Calculated properties

Formula, Space group, Case, Theory, Remark, Result, expt.
Ir₄SnPb₃ intermetallic, #44, -, MACE-MPA-0 (machine-learned potential), -, volume per atom 21 Å³ per atom, -
ZrMnIn₃ intermetallic, #10, -, r²SCAN, not the ground state, electronic DOS in a window of about ±0.4 eV centered on the Fermi energy 0.480 states/eV per atom; spin polarization near EF -14.25 %; maximum site-projected spin moment 4.206 Bohr magnetons; excess enthalpy over a mechanical mixture of P4/m Mn₂In₃ and P4/m Zr₂In₃ -3.640 meV per atom, -
titanium copper silicide Ti₄CuSi₄, #12, -, HSEsol, -, electronic DOS in a window of about ±0.4 eV centered on the Fermi energy 0.338 states/eV per atom, -
germanium phosphide (GeP), #166, -, MS1, doubtful: so small a gap may close between the k-points, calculated Eg 0.0 eV, GeP (C2/m): band gap = 0.9 eV
FeCo₆Ga₅ intermetallic, #65, "(010) surface plane, film 6.0 angstroms in thickness", HSE06, "doubtful: the cells may be in different spin or electronic states, so their differences needn't come from the stated change", electronic DOS in a window of about ±0.2 eV centered on the Fermi energy 0.274 states/eV per atom; spin polarization near EF 6.18 %; maximum site-projected spin moment 3.162 Bohr magnetons, -
MoWIr₂Rh₆Ni₆, #121, -, HSE06, doubtful: the cell isn't fully relaxed, calculated Eg 0.0 eV, -
wurtz-stannite Ag₂CdSnS₄, -, -, PBEsol, doubtful, calculated width of the largest electronic gap close to EF 0.245 eV, -
In₄GaPAs₄(010) surface, #8, film 8.4 angstroms in thickness, PBEsol, -, γ_surf 0.6 J m⁻², -
manganese disulfide (MnS₂), -, "Fe substitutional on Mn (Fe_Mn) in a sheet, dopant: Fe, 25%", r²SCAN, -, E_vac − EF 5.9 eV, -
Pt₄CuSn intermetallic, #12, "(100) surface plane, film 6.6 angstroms in thickness", PBEsol, -, electronic DOS in a window of about ±0.2 eV centered on the Fermi energy 0.824 states/eV per atom, -
A15 Ta₃Sn, -, "Zn substitutional on Ta (Zn_Ta), 1 out of 24", r2SCAN+rVV10, -, electronic DOS in a window of about ±0.4 eV centered on the Fermi energy 0.751 states/eV per atom, -
potassium sodium platinum arsenide KNaPtAs₂, #63, -, rev-vdW-DF2, doubtful: it includes the strain energy of another functional's geometry, formation energy per atom -0.5 eV per atom, -
Y₈C₂BiSb₃, #38, -, PBEsol, -, electronic DOS in a window of about ±0.4 eV centered on the Fermi energy 0.695 states/eV per atom; excess enthalpy over a mechanical mixture of I4/mmm Y₄CSb₂ and I4/mmm Y₄CBi₂ 1.256 meV per atom, -
SrIr₂Zn intermetallic, #166, "Pt substitutional on Ir (Pt_Ir), 1 out of 16", PBEsol, -, unit-cell parameter a 4.399 Å; lattice constant c 16.04 Å; average distance from the dopant site to its 7 nearest neighbors 2.633 Å; change in average atomic volume 0.039 %, -
Pb₃Sn₃S₂Se₄(101̄0) surface, #164, film 3.6 angstroms in thickness, HSE06, doubtful: it includes the strain energy of another functional's geometry, γ_surf 0.4 J m⁻², -
tantalum niobium titanium carbide Ta₄Nb₂TiC₇, #8, "neutral Ta on the Nb site (Ta_Nb) (site 2 of 2), 42 atoms per supercell", HISS, doubtful, electronic DOS in a window of about ±0.4 eV centered on the Fermi energy 0.269 states/eV per atom, -